First-principles data

crystal  symmetry  system  functional  remark  formation energy per atom [eV/atom]  experiment
B4N3Sb  Imm2  -  DFT-LDA  doubtful: it includes the strain energy of another functional's geometry  -0.10  -
Ba2Zr2Pd3O8  I4/mmm  -  DFT (PBEsol)  -  -1.66  -
Sn4S3Se5  P3m1  -  PBE+D3(BJ)  -  -0.20  -
NaLiTaNbO6  R3  -  DFT (PBEsol)  doubtful: it includes the strain energy of another functional's geometry  -2.68  -
Sr2TiNbO6 (strontium titanium niobium oxide)  P4/mmm  -  SCAN  doubtful: it includes the strain energy of another functional's geometry  -3.37  -
ordered InP0.375As0.625  Pm  ordered Pm structure with 42% unlike-atom pairs  LAK  doubtful: it includes the strain energy of another functional's geometry  -0.44  -
Cd5S2Se2Te  I-4m2  -  PET-OMat-S (machine-learned potential)  -  -0.59  -
In5P2As2Sb  I-4m2  -  SCAN  doubtful: it includes the strain energy of another functional's geometry  -0.27  -
Pd8In2Se (palladium indium selenide)  P4/mmm  -  AM05  doubtful: it includes the strain energy of another functional's geometry  -0.42  -
HfGe2SiO8  Pmmm  -  SevenNet-l3i5 (machine-learned potential)  -  -2.20  -
eta-MgZn2  P63/mmc  -  RPBE  doubtful: it includes the strain energy of another functional's geometry  -0.10  formation enthalpy -32.7 kJ/mol (298 K, tin solution calorimetry)
Ir-Co-Ni-Al compound IrCoNi2Al4  Pmmm  -  DFT (PBEsol)  -  -0.69  -